Q: What does r2SCAN meta-GGA give for YBCO (Ba2YCu3O7) (remark: without LO-TO splitting)?
A: The highest optical phonon frequency at Γ is 576 cm⁻¹.

Task: estimate the r2SCAN meta-GGA result for BaCu2O3 (Cmmm).
Answer: O rms displacement from equilibrium along a, ⟨u_a²⟩^(1/2), at 298 K 0.082 Å, √⟨u_b²⟩ of O at 298 K 0.073 Å and √⟨u_c²⟩ of O at 298 K 0.130 Å

Task: estimate the r2SCAN+U result for Fe3Si2O8 (P21/c).
Answer: vibrational contribution to the free energy at 50 K 83 meV per atom, vibrational contribution to the free energy at 100 K 82 meV per atom, vibrational contribution to the free energy at 200 K 76 meV per atom, vibrational contribution to the free energy at 298 K 63 meV per atom, vibrational contribution to the free energy at 600 K -9 meV per atom and vibrational contribution to the free energy at 1000 K -157 meV per atom

Q: What does r2SCAN+U give for Ca6MnO8 (Fm-3m) (at 300 K)?
A: The cubic-to-harmonic force ratio in percent at classical thermal displacements is 15, the four-phonon percentage of the total scattering rate of heat-carrying phonons is 4 and the percent of lattice heat conduction due to interband phonon tunneling is 5.

Q: What does r2SCAN+rVV10 give for K3ScP2 (Ibam, no. 72)?
A: The c_V(298 K) is 0.629 J/(g K).

Q: What does r2SCAN meta-GGA give for Rb2LiLa(BO3)2 (P21/c)?
A: The vibrational contribution to the free energy at 50 K is 80 meV per atom, the vibrational contribution to the free energy at 100 K is 77 meV per atom, the vibrational contribution to the free energy at 200 K is 65 meV per atom, the vibrational contribution to the free energy at 298 K is 44 meV per atom, the vibrational contribution to the free energy at 600 K is -51 meV per atom and the vibrational contribution to the free energy at 1000 K is -229 meV per atom.

Task: estimate the HSE06 hybrid DFT result for BiIn2GaS6 (P2_1/m, no. 11).
Answer: high-frequency relative permittivity 6.88, refraction index 2.62, birefringence 0.238, optical reflectivity at photon energies below E_g 0.201 and electronic polarizability volume 36.8 Å³ per formula unit

Task: estimate the r2SCAN meta-GGA result for Pb2UTeO8 (P2_1/c, no. 14) (T = 600 K).
Answer: Λ_median of heat-carrying phonons 6.4 nm, median speed of heat-carrying phonons 1.8 km/s and κ-weighted median phonon relaxation time 4.3 ps

Q: What does r2SCAN + SOC give for hole transport in Sr2PdO3 (Immm, no. 71) (remark: The undoped crystal's own electrons and holes change the coefficient by 10 μV/K or more up to 10¹⁹ per cm³ at 600 K and up to 10²⁰ at 900 K, and the second set's often at heavier doping and lower temperature too. Those values, of which some even have their sign reversed, hang on the gap, and on giving electrons and holes the same relaxation time. r2SCAN usually makes a gap too narrow. HSE06 gives these bands a gap of 2.03 eV)?
A: The peak τ-scaled power factor σS²/τ at 300 K is 30 ×10¹⁰ W/(m K² s), the peak τ-scaled power factor σS²/τ at 600 K is 53 ×10¹⁰ W/(m K² s) and the peak τ-scaled power factor σS²/τ at 900 K is 67 ×10¹⁰ W/(m K² s).

Q: What does HSE06 + SOC give for free carriers (electrons) in AgCu2PS4 (Pmn2_1, no. 31)?
A: The peak τ-scaled power factor σS²/τ at 300 K is 13 ×10¹⁰ W/(m K² s), the peak τ-scaled power factor σS²/τ at 600 K is 28 ×10¹⁰ W/(m K² s) and the peak τ-scaled power factor σS²/τ at 900 K is 38 ×10¹⁰ W/(m K² s).

Q: What does r2SCAN+U give for MnIn2SnO6 (R3, no. 146)?
A: The c_V(298 K) is 0.395 J/(g K).

Q: What does r2SCAN + SOC give for hole transport in InP?
A: The thermoelectric power (TEP) at 600 K with doping of 1e+18 per cubic centimetre is 627 μV K⁻¹, the thermoelectric power (TEP) at 600 K with doping of 1e+19 per cubic centimetre is 430 μV K⁻¹, the thermoelectric power (TEP) at 600 K with doping of 1e+20 per cubic centimetre is 240 μV K⁻¹ and the thermoelectric power (TEP) at 600 K with doping of 1e+21 per cubic centimetre is 88 μV K⁻¹.

Task: estimate the r2SCAN+U result for CaMo2O4 (Pmmn, no. 59).
Answer: Mo–O nearest-neighbor distance 2.11 Å and Ca–O nearest-neighbor distance 2.29 Å

Experimentally, BaSiO3 (P212121) has a static permittivity of 11.1 (polycrystal, 92.4% dense, Hakki-Coleman resonator).
Task: estimate the r2SCAN meta-GGA result for BaSiO3 (P2_12_12_1, no. 19).
Answer: orientationally averaged clamped-ion permittivity 2.80, average static dielectric constant 12.3, mean energy ⟨ħω⟩ of the polar phonon modes 39 meV and ⟨ħω_ph⟩ 52 meV

Q: What does r2SCAN meta-GGA give for baddeleyite TiO2 (T = 600 K)?
A: The ω at 50% κ_ph accumulation is 142 cm⁻¹ and the ω at 90% κ_ph accumulation is 409 cm⁻¹.

Task: estimate the r2SCAN + SOC result for hole transport in Mg2AsPO7 (Cm, no. 8).
Answer: thermoelectric power (TEP) at 300 K with doping of 1e+18 per cubic centimetre 674 μV K⁻¹, thermoelectric power (TEP) at 300 K with doping of 1e+19 per cubic centimetre 476 μV K⁻¹, thermoelectric power (TEP) at 300 K with doping of 1e+20 per cubic centimetre 281 μV K⁻¹ and thermoelectric power (TEP) at 300 K with doping of 1e+21 per cubic centimetre 109 μV K⁻¹